Computed values

DFT-PBE gives Pb2HfTiO6 in P4/mmm a mean atomic volume of 13 Å³ per atom.
DFT-PBEsol predicts that palladium monosilicide in Pmmn has a mean atomic volume of 14 Å³ per atom. Measurements on PdSi (Pnma) find a volume of 14.65 Å³/atom (diffraction).